We ran PBE on Ba₂HfZrO₆ [#123] (+1.5% [001] uniaxial strain) and found that its volume per atom is 15.2 Å3/atom.

When a sheet of CdF2 is calculated with PBEsol, the E_f is -2.06 eV/atom.

When ordered Ge₀.₅Si₂.₅N₄ [#6] (-0.8% [100] uniaxial strain) is calculated with PBE, the longest Si bond length in the first coordination shell is 1.768 angstrom and the mean ε_trans is 0.219 %.

Experiment gives Sn (I41/amd) a volume of 27.05 Å³/atom (diffraction). When fcc Sn is calculated with PBEsol (remark: doubtful: the k-mesh, or the interpolation on it, may be too coarse), the volume per atom is 26.3 Å3/atom.

We ran PBEsol on ScNbN2Cl2 [P-6m2] and found that its crystallographic density Dx is 3.921 g/cm^3, its average nearest-neighbor distance is 2.131 angstrom, its lattice parameter a is 3.365 angstrom, its lattice parameter c is 10.23 angstrom and its average of the 3 shortest interatomic distances from the Cl site is 2.532 angstrom.

When SrCaZrMoO6 [Pmmm] is calculated with PBEsol, the density of electronic states g(E) within roughly 0.2 eV on either side of the Fermi level is 0.318 states/eV per atom.

When InAlAsSb [#160] (lattice parameters set to InGaAsSb values) is calculated with MACE-MPA-0 (machine-learned potential), the lowest optical phonon frequency at Γ (imaginary shown as negative) is 40.84 1/cm.

When ordered WS₁.₂Se₀.₈ [#8] (biaxially strained by -2.4% in the (001) plane) is calculated with PBE+D3(BJ), the volume per atom is 17.8 Å3/atom.

We ran PBE on Fe2CoNiB4 [Pm] (+2% biaxial strain in the (001) plane) and found that its longest Fe bond length in the first coordination shell is 2.202 angstrom and its strain component in the direction normal to (001) is -2.495 %.

When TiVO₄ [#119] is calculated with WC, the total magnetic moment per atom is 0.16 μ_B/atom.

We ran LDA on TaMo₅ [#10] and found that its lattice parameter a is 2.712 angstrom, its length of lattice vector b is 4.416 angstrom, its lattice parameter c is 7.672 angstrom, its crystallographic density Dx is 11.94 g/cm^3, its average nearest-neighbor distance is 2.681 angstrom and its lattice parameter β (conventional cell) is 90.08 deg.

We ran PBE+U on Cs₆VSiF₁₄ [#65] and found that its calculated gap between occupied and unoccupied bands at the sampled k-points (may overestimate the band gap, reported as 0 below 0.1 eV) is 2.07 eV.

When ThO2 (Fm-3m) is measured, the volume is 14.57 Å³/atom (diffraction). We ran LDA on cotunnite-type ThO₂ and found that its volume per atom is 13.2 Å3/atom.

When AuCu2I3 [P3m1] is calculated with PBEsol, the crystallographic density Dx is 6.936 g/cm^3, the average nearest-neighbor distance is 2.591 angstrom, the lattice parameter a is 4.265 angstrom, the lattice parameter c is 21.42 angstrom and the mean first-shell distance at the I site is 2.599 angstrom.

We ran SevenNet-l3i5 (machine-learned potential) on Cd₅Zn₂O₇ [#12] and found that its bulk elastic modulus is 132 GPa.

As measured, unstrained K0.5Bi0.5TiO3 (alloy, P4mm) has an optical gap of 3.01 eV (ceramic, direct-gap Tauc plot, UV-visible Tauc plot). When KBiTi2O6 [Pmm2] (on the lattice of KBiHf2O6) is calculated with PBE, the calculated VBM–CBM gap is 2.32 eV.

When Ge₃Hf₃N₈ [#6] is calculated with PBE, the volume per atom is 14.7 Å3/atom.

As measured, Gd2O3 (Ia-3) has a density of 7.407 g/cm³ (291 K, pycnometry). When hexagonal Gd₂O₃ [#164] is calculated with PBEsol, the crystallographic density Dx is 8.675 g/cm^3, the average nearest-neighbor distance is 2.299 angstrom, the lattice parameter a is 3.705 angstrom, the lattice parameter c is 5.836 angstrom and the average of the 7 shortest interatomic distances from the Gd site is 2.393 angstrom.

When MoCu₅ [#8] is calculated with PET-OMat-S (machine-learned potential) (remark: without LO-TO splitting), the highest phonon wavenumber at q = 0 (without LO–TO splitting) is 248 1/cm.

When a sheet of Al2TeSe is calculated with rev-vdW-DF2 (remark: doubtful), the EA is 3.97 eV.

We ran rSCAN on NbWMo₂ [#225] and found that its density of electronic states g(E) within roughly 0.2 eV on either side of the Fermi level is 0.453 states/eV per atom and its mean magnitude of the group velocity on the Fermi surface is 7.198 10⁵ m/s.

We ran revPBE+D3 on Se [P3121] and found that its me* is 0.14 m0.

When ordered Sc₀.₅Ga₀.₅N [#166] is calculated with GW (G0W0 from PBE), the calculated VBM–CBM gap is 2.60 eV.

We ran rVV10 on ordered Sr₀.₅Ca₀.₅S [#123] and found that its bulk elastic modulus is 56 GPa.